crystal, space group, case, theory, remark, result, observed
RhAl, P3m1, -, LDA, -, density of states within about 0.2 eV of the Fermi level 0.709 states/eV per atom; mean Fermi velocity 4.572 10⁵ m/s, -
In3GaN4, P-43m, -, PET-OMat-S (machine-learned potential), -, shear modulus (Hill average) 65.73 GPa; Young's modulus (Hill average) 168.4 GPa; elastic constant C11 181.0 GPa; elastic constant C12 101.8 GPa; elastic constant C44 92.28 GPa; Poisson's ratio (Hill average) 0.281, -
TiTaAl6, P4/mmm, +1% (001) biaxial strain, LDA, -, "density of states within about 0.2 eV of the Fermi level 0.291 states/eV per atom; energy relative to the unstrained cell 3.022 meV/atom; mean in-plane stress, positive in tension 3.064 GPa", -
hafnium orthosilicate, P6_3mc, -, r²SCAN+rVV10, -, volume 22.9 Å³/atom, HfSiO4 (I41/amd): volume = 10.73 Å³/atom (diffraction)
MoRe6Co, P-6m2, -, r2SCAN, -, theoretical band gap 0.00 eV, -
wurtzite CdS, P63mc, -, r2SCAN, -, volume 25.3 Å³/atom, volume = 25.12 Å³/atom (diffraction)
Sn2Ge2Se3Te, P4/mmm, -, WC, doubtful: it includes the strain energy of another functional's geometry, formation energy -0.26 eV/atom, -
Hf5C2N3, I4/mmm, uniaxial strain ε = -1.2% along [001], PBEsol, -, "density of states within about 0.2 eV of the Fermi level 0.230 states/eV per atom; energy relative to the unstrained cell 3.280 meV/atom; uniaxial stress, positive in tension -7.430 GPa", -
rock-salt YSb, Fm-3m, -, PBEsol, -, mean Fermi velocity 7.353 10⁵ m/s, -
MgCd2Zn3O6, Cm, +3.6% (100) biaxial strain, MACE-MPA-0+D3(BJ) (machine-learned potential), -, "energy relative to the unstrained cell 13.01 meV/atom; mean in-plane stress, positive in tension 4.420 GPa", -
In2SeS, Pnma, -, r²SCAN+D3(BJ), -, volume 28.2 Å³/atom, -
cubic niobium mononitride, -, -, r2SCAN, -, volume 10.7 Å³/atom, volume = 10.52 Å³/atom (diffraction)
AlGaMgO4, R3m, +2.4% (11-20) biaxial strain, PBEsol, -, volume 10.6 Å³/atom, -
WTeS6, R-3, -, PET-OMAD-S (machine-learned potential), without LO-TO splitting, highest zone-center phonon 403 cm-1, -
MgZnIn4O8, F-43m, -, PBEsol, doubtful, hole mass (harmonic mean over directions) 1.590 m_e, -
w-boron nitride, P6_3mc, +0.8% (10-10) biaxial strain, PBEsol, -, lowest optical phonon at the zone centre (negative if imaginary) 466.2 cm⁻¹; mean electronic relative permittivity 4.661, "unstrained BN (zincblende, F-43m): electronic permittivity = 4.5"